{"formula": "ordered MgSe₀.₅Te₀.₅", "sg": "I-42d, no. 122", "case": "(110) surface plane, 4.4 Å film", "xc": "optB86b-vdW", "IP [eV]": 6.2}
{"formula": "AuSn₄", "case": "thin film exposing the (010) face, about 12 Å thick", "xc": "DFT (LDA)", "remark": "doubtful", "D(E) averaged from about 0.2 eV below to about 0.2 eV above EF [states/eV per atom]": 0.526}
{"formula": "YAu₈Al₂", "sg": "C2/m, no. 12", "case": "lanthanum replacing yttrium, 1 in 4", "xc": "r²SCAN+SOC", "remark": "doubtful: it includes the strain energy of another functional's geometry", "substitutional energy [eV]": 0.1}
{"formula": "K₅PdO₂Br", "sg": "P4/mmm, no. 123", "case": "neutral antisite palladium on the bromine sublattice, 36-atom cell, from the pure elements", "xc": "DFT-PBEsol", "formation energy E_f [eV]": 4.5}
{"formula": "Ru5Si3", "sg": "P63/mcm", "xc": "DFT-r2SCAN", "a [angstrom]": 6.846, "length of lattice vector c [angstrom]": 5.186}
{"formula": "L10 FePt", "sg": "P4/mmm", "xc": "DFT-PBEsol", "D(E) averaged from about 0.4 eV below to about 0.4 eV above EF [states/eV per atom]": 0.782, "spin polarization near the Fermi level [%]": -28.96, "largest local spin magnetic moment μ_spin [μ_B]": 2.925, "experiment": "ordered moment = 2.8 μB (for Fe, by neutron diffraction, on a bulk sample)"}
{"formula": "CdAlCl₄", "sg": "P-1, no. 2", "case": "free-standing 2D crystal, 2 layers", "xc": "DFT (LDA)", "conduction-band effective mass [m_e]": 0.83}
{"formula": "ordered MoS₀.₇₅Se₀.₂₅Te", "sg": "P3m1, no. 156", "xc": "r²SCAN+rVV10", "a [angstrom]": 3.365, "length of lattice vector c [angstrom]": 26.83}
{"formula": "TiWCo₃Al₃", "sg": "P-4m2, no. 115", "case": "neutral missing cobalt atom (next to 4 Al, 4 Co and 4 W), 32-atom cell", "xc": "DFT-r2SCAN", "average outward displacement of the defect's nearest neighbors [angstrom]": 0.014, "maximum host-atom displacement [angstrom]": 0.102}
{"formula": "YNi₂Cu₄", "case": "thin film exposing the (101) face, about 8 Å thick (on the ordered crystal's own axes), with Au for the outermost Cu", "xc": "DFT-PBEsol", "work function φ [eV]": 5.0}
{"formula": "TlSe-type In₀.₅Ga₀.₅Te", "sg": "I4/mcm, no. 140", "case": "(100) surface plane, 16.5 Å film", "xc": "r²SCAN+rVV10", "IP [eV]": 5.0}
{"formula": "L12 TiPt3", "sg": "Pm-3m", "case": "(311) surface, 5.9 Å film", "xc": "DFT-PBEsol", "specific surface energy [J m⁻²]": 2.5}
{"formula": "SrAuAs", "sg": "P-6m2, no. 187", "case": "(11-20) surface plane, 4.4 Å film", "xc": "MACE-MPA-0 (machine-learned potential)", "specific surface energy [J m⁻²]": 0.7}
{"formula": "Sr₂MgAu₄Ge₃", "sg": "P-4m2, no. 115", "case": "neutral antisite magnesium on the gold sublattice (site 3 of 3), 30-atom cell, from the pure elements", "xc": "DFT-r2SCAN", "formation energy E_f [eV]": 1.4}
{"formula": "K₄BaU₃O₁₂", "sg": "Im-3m, no. 229", "case": "vanadium replacing uranium, 1 in 6", "xc": "PBEsol+U+D3(BJ)", "net spin magnetic moment per cell [μ_B]": 1, "largest local spin magnetic moment μ_spin [μ_B]": 0.164}
{"formula": "Y₂Co₂Zn", "sg": "Immm, no. 71", "case": "copper replacing cobalt, 1 in 12", "xc": "DFT-r2SCAN", "remark": "doubtful", "D(E) averaged from about 0.4 eV below to about 0.4 eV above EF [states/eV per atom]": 0.765, "spin polarization near the Fermi level [%]": -21.75, "net spin magnetic moment per cell [μ_B]": 4.383, "largest local spin magnetic moment μ_spin [μ_B]": 1.067}